Simulation summary

Ni₃Al₄O₉ (nickel aluminum oxide) (space group #12)
functional: r2SCAN meta-GGA
volume: 9.3 Å³/atom

CdGa₂Al₂SiSb₆ (space group #122)
functional: r2SCAN+rVV10
volume: 29.1 Å³/atom

Er₂O₂S (space group #164)
functional: r2SCAN meta-GGA
volume: 15.8 Å³/atom

CsHf₆N₈ (cesium hafnium nitride) (space group #164)
functional: r2SCAN+rVV10
volume: 15.2 Å³/atom

Mg-In-Bi compound Mg₃In₃Bi (space group #65)
functional: r2SCAN+rVV10
volume: 24.5 Å³/atom

zinc-blende KCl
functional: r2SCAN+rVV10
volume: 42.2 Å³/atom
expt.: KCl (Fm-3m): volume = 31.08 Å³/atom (298 K, diffraction)

Ir4Si3As2Te3 (space group C2)
functional: r2SCAN+rVV10
volume: 18.9 Å³/atom

BaZrSeS2 (space group Pnma)
functional: r2SCAN+rVV10
volume: 25.9 Å³/atom